Simulation summary

[RPBE+D3] Hg₂ZnTe₃ in #5, +1% biaxial strain in the (001) plane: calculated band gap = 0.62 eV
[GW (G₀W₀@PBE)] α-sodium aluminate in #166: calculated band gap = 7.33 eV
[DFT (r2SCAN)] Sc₂BiAlO₆ in #187: calculated band gap = 2.29 eV
[DFT-PBE] TiO₂ (titanium dioxide) in #137, on the lattice of HfO2: calculated band gap = 1.81 eV [lab value: unstrained TiO2 (anatase, I41/amd): band gap 3.2 eV]
[DFT (LDA)] Pt₂MnSe₃ in #164, on the lattice of Pt2HgSe3: calculated band gap = 0.00 eV
[DFT-PBEsol] CoNi3GeSi3 in Pm, +1% biaxial strain in the (010) plane: calculated band gap = 0.00 eV
[GW (G₀W₀@PBE)] WN2 in Fd-3m: calculated band gap = 0.83 eV
[DFT (r2SCAN)] ZrWMo2N4 in P2/m, +2% biaxial strain in the (010) plane: calculated band gap = 0.00 eV
[GW (G₀W₀@PBE)] ScGaAl₂N₄ in #111, at 10 GPa: calculated band gap = 4.34 eV
[HSE06@PBE] rutile-type calcium bromide in #136, +1% uniaxial strain along [110]: calculated band gap = 5.79 eV
[HSE06@PBE] In₃GaSe₂S₂ in #156, -1.5% biaxial strain in the (0001) plane: calculated band gap = 1.61 eV
[hybrid DFT (HSE06)] MgCdZnO₃ in #164, +2% biaxial strain in the (11-20) plane, other dimensions held: calculated band gap = 2.35 eV